With optB88-vdW, we obtain for As2CdIn in P2/m a calculated E_g of 0.00 eV. Calculations on Nb2NiPt in Cmmm with HSE06 yield a calculated E_g of 0.00 eV. Calculations on AsBiMg2Rb2 in P4mm with LDA yield a calculated E_g of 0.58 eV. With HSE06, we obtain for Ge2SiSn in P-4m2 (-1.5% (001) biaxial strain) a calculated E_g of 0.64 eV. Calculations on MgZnO2 in R3m (at 2.5 GPa) with HSE06 yield a calculated E_g of 3.45 eV. Measurements on Mg0.5Zn0.5O (alloy) find a band gap of 4.5 eV (film, metastable solid solution). With r2SCAN, we obtain for SSeZn2 in R3m (+2% (0001) biaxial strain) a calculated E_g of 1.98 eV. With rMS-RPBEl, we obtain for CaCuP in P63/mmc a calculated E_g of 0.00 eV. As measured, CaCuP (hexagonal, planar Cu-P sheets, P63/mmc) has a band gap of 0.9 eV (film, optical transmission and reflection). Calculations on Ga2S2Te in I41md with MS0 yield a calculated E_g of 2.56 eV. With HSE06, we obtain for S3Sc4 in R-3m a calculated E_g of 0.00 eV. Calculations on CInMo2 in R3m with HSE06 yield a calculated E_g of 0.00 eV. With HSE06+D3(BJ), we obtain for GaS in R-3m (+2.25% shear strain between [1-100] and [0001]) a calculated E_g of 2.41 eV. Experiment gives GaS (3-layer polytype, R-3m) a band gap of 2.55 eV (film, room-temperature photoluminescence). Calculations on MgPb2SnTe4 in C2/m (external pressure of 3 GPa) with r2SCAN yield a calculated E_g of 0.45 eV. Calculations on AlGaIn2P4 in R3m (cell parameters taken from In2GaAlAs4) with GW (G₀W₀@r²SCAN) yield a calculated E_g of 1.32 eV. Experiment gives unstrained Al0.25Ga0.25In0.5P (alloy, F-43m) a band gap of 2.25 eV (disordered alloy, at direct-indirect crossover composition). Calculations on O6ScY3 in R-3 with PBEsol yield a calculated E_g of 4.58 eV. With HSE06, we obtain for BeCuAgGeS4 in I-4 (on the lattice of BeCuAgGeSe4) a calculated E_g of 1.38 eV. With HSE06, we obtain for Be2Hg2MgS6Zn in Cm a calculated E_g of 2.46 eV. Calculations on Ru3As2 in P-3m1 with PBEsol+SOC yield a calculated E_g of 0.00 eV. Calculations on Ag2BaSe3Sr in Cm with r²SCAN+D3(BJ)-ATM yield a calculated E_g of 1.41 eV. With GAM, we obtain for SrCa2Se3 in P-3m1 a calculated E_g of 2.26 eV. With r²SCAN+rVV10, we obtain for MoS8Sn2Te in P3m1 a calculated E_g of 0.00 eV. With HSE06, we obtain for AgCsS in P-6m2 a calculated E_g of 1.47 eV. With LDA, we obtain for GeO4Zr in Cmmm a calculated E_g of 1.06 eV. With HSE06, we obtain for BeBrCl2Cs in Cc (+2.4% axial strain along [100] at fixed cross-section) a calculated E_g of 6.33 eV. Calculations on CdZnS2 in P63mc with DSH yield a calculated E_g of 2.90 eV.